First-principles data

crystal, space group, system, theory, remark, result, experiment
Cd3Be3Se4Te2, P3m1, -, PET-MAD-S 1.6 (machine-learned potential), -, min. optical phonon freq. at Γ (imag. as negative) 26.87 cm-1, -
MoAu2, "C2/c, monoclinic", -, SOGGA, -, heat of formation 0.28 eV per atom, -
HfSi2GeO8, "Immm, orthorhombic", -, LAK, doubtful: it includes the strain energy of another functional's geometry, heat of formation -2.73 eV per atom, -
1T-TaSe2, "P-3m1, trigonal", -1.6% uniaxial strain along [11-20], HSE06+D3(BJ), without LO-TO splitting, highest-frequency Γ mode without LO–TO splitting 291 cm-1, -
RbAlCl6, "P1, triclinic", -, r2SCAN meta-GGA, doubtful, electron effective mass m* 3.72 m₀, -
MgHgZnCdTe4, "Cm, monoclinic", -1% biaxial strain in the (010) plane, SevenNet-l3i5 (machine-learned potential), -, min. optical phonon freq. at Γ (imag. as negative) 21.21 cm-1, -
K3Ag3P2, "R-3m, rhombohedral", -, r²SCAN+D4, -, heat of formation -0.37 eV per atom, -
Cd2ZnS2Te, "I-4m2, tetragonal", -, DD-PBE0, -, computed Eg (direct) 1.561 eV, -
ZrCuAg2, "I4/mmm, tetragonal", -, DFT-LDA, -, heat of formation 0.00 eV per atom, -
Ta4AgPd5, "Cmmm, orthorhombic", -, DFT (PBEsol), -, bulk modulus B0 206 GPa, -
Ba2ZnCdSn2, "C2/m, monoclinic", -, HISS, doubtful: the cell and its end members may not have kept one structure, enthalpy of mixing ΔH_mix from the P63/mmc end members BaZnSn and BaCdSn 4.433 meV atom⁻¹, -
Zn2Sn2GeO8, "C2, monoclinic", -, DFT (PBEsol), doubtful, direction-averaged hole mass mh (harmonic mean) 3.198 m₀, -
MgGdPtGe2, "I-4m2, tetragonal", -, SevenNet-l3i5 (machine-learned potential), -, heat of formation -0.77 eV per atom, -
YHBrI, "P63mc, hexagonal", -1% uniaxial strain along [0001], HSE06+D3, -, computed Eg (direct) 4.296 eV; strain energy 0.200 meV atom⁻¹; uniaxial stress (tension positive) -0.190 GPa, -
Mg3ScS4, "Cmmm, orthorhombic", -, DFT (PBEsol), -, cell volume per atom 17.4 Å³/atom, -
ordered In0.25Ga0.75N, "P-4m2, tetragonal", -, r2SCAN meta-GGA, -, min. optical phonon freq. at Γ (imag. as negative) 110.1 cm-1; average lattice thermal conductivity at room temperature 90.83 W/(m K); κ_lat ⊥ c at room temperature 105.7 W/(m K); lattice thermal conductivity in the c direction at room temperature 61.00 W/(m K); isotropic average of the lattice thermal conductivity tensor at room temperature in the absence of isotopic disorder 104.1 W/(m K), "In0.25Ga0.75N (alloy, P63mc): thermal conductivity = 2.8 W/(m K) (film, 608 nm, 295 K, time-domain thermoreflectance)"